Simulation summary

Q: What does r2SCAN give for Bi2Rb (#227)?
A: The formation energy is -0.4 eV/atom.

Task: estimate the r2SCAN result for Sc4AuAl3 (P4/mmm).
Answer: density 4.92 g/cm³, energy above competing phases 30 meV/atom, cohesive energy 4.35 eV/atom and states at Fermi level 0.56 per eV per atom

Task: estimate the derived from the RPA on the volume (on PBEsol's orbitals) result for Na2MgGeO4 (Pc).
Answer: density by the RPA 3.204 g/cm³

Task: estimate the r2SCAN+rVV10 result for ordered PbZr0.2Ti0.8O3 (#35).
Answer: net magnetic moment 0.0 μB/atom

Q: What does HSE06 give for TiV2O4 (C2/m)?
A: The formation energy is -2.8 eV/atom.

Q: What does r2SCAN give for Ga4PdRu3(111) surface (#47)?
A: The surface energy is 1.9 J/m2.

Q: What does r2SCAN+U give for Ti2YO5 (#31)?
A: The net magnetic moment is 0.0 μB/atom.

Q: What does r2SCAN give for WY2O6 (#121)?
A: The shear modulus is 40 GPa and the Young's modulus is 109 GPa.

Q: What does r2SCAN give for Pd15Mg4Y (#123)?
A: The volume is 16 Å³/atom.

Task: estimate the PBEsol result for AlMoB MAB phase.
Answer: theoretical band gap 0.0 eV
Experimentally, it has a band gap of 0 eV (a metal, no gap).

Task: estimate the r2SCAN result for the (110) surface of ThWB4 (Cmmm).
Answer: work function 3.9 eV

Task: estimate the HSE06 result for InV2O6 (Cm).
Answer: formation energy -2.3 eV/atom

Q: What does r2SCAN give for Ni2Zr2Hf3(100) surface (#12) (no spin)?
A: The surface energy is 2.0 J/m2.

Q: What does r2SCAN give for CrB-type RuTh?
A: The bulk modulus is 120 GPa.

Q: What does r2SCAN+rVV10 give for PdCdSeO6 (#163)?
A: The bulk modulus is 146 GPa.

Task: estimate the PBEsol result for Ir2CoCr (#59).
Answer: formation energy -0.2 eV/atom

Task: estimate the r2SCAN result for Th4Ge3Se (I4/mmm).
Answer: net magnetic moment 0.0 μB/atom

Task: estimate the r2SCAN result for Li4TiS4 (I-42m).
Answer: volume 21 Å³/atom

Task: estimate the r2SCAN result for Ti2Ca2BaO7(101) surface (#139).
Answer: surface energy 1.1 J/m2

Task: estimate the r2SCAN result for Al2Fe3Si4 (#63).
Answer: density 5.06 g/cm³, energy above competing phases 26 meV/atom, cohesive energy 4.68 eV/atom and states at Fermi level 0.17 per eV per atom

Task: estimate the LAK result for Li2Mg3Si2 (R3m).
Answer: volume 18 Å³/atom

Task: estimate the the RPA on formation and cohesion (on r2SCAN's orbitals) result for monoclinic Cu2GeS3 (Cc).
Answer: cohesive energy by the RPA 3.51 eV per atom and formation energy by the RPA -0.42 eV per atom
Measurements on it find a formation enthalpy of -0.3691 eV/atom (298 K, EMF).

Q: What does r2SCAN give for ordered Ge0.125Si0.875(100) surface (#215) (remark: may be polar)?
A: The surface energy is 1.4 J/m2.

Task: estimate the r2SCAN+U result for Ti2CuO5 (#15).
Answer: shear modulus 68 GPa and Young's modulus 180 GPa

Task: estimate the r2SCAN result for β-K2SO4-type K2SeO4.
Answer: volume 17 Å³/atom
As measured, it has a volume of 17.19 Å³/atom (diffraction).

Q: What does r2SCAN give for LaNiIrO6 (P1) (remark: the magnetic order is undecided)?
A: The largest atomic moment is 1.58 μB, the magnetisation is 0.00 T and the size of the spin polarisation at Fermi level is 0.00 %.

Task: estimate the r2SCAN result for V3N2(110) surface (#31).
Answer: surface energy 2.5 J/m2

Task: estimate the r2SCAN result for Pd5MnH4 (#65).
Answer: bulk modulus 160 GPa

Task: estimate the r2SCAN result for Al3ZnNi4 (#47).
Answer: formation energy -0.6 eV/atom

Task: estimate the r2SCAN+rVV10 result for Mg3K2S4 (#13).
Answer: bulk modulus 28 GPa

Q: What does r2SCAN give for the (321) surface of bcc Fe (Im-3m)?
A: The surface energy is 2.6 J/m2.
Measurements on Fe (Im-3m) find a mean surface energy of 2.1 J/m² (generally measured just below the melting point).

Task: estimate the r2SCAN result for Mg2GaSbO6 (R3).
Answer: bulk modulus 184 GPa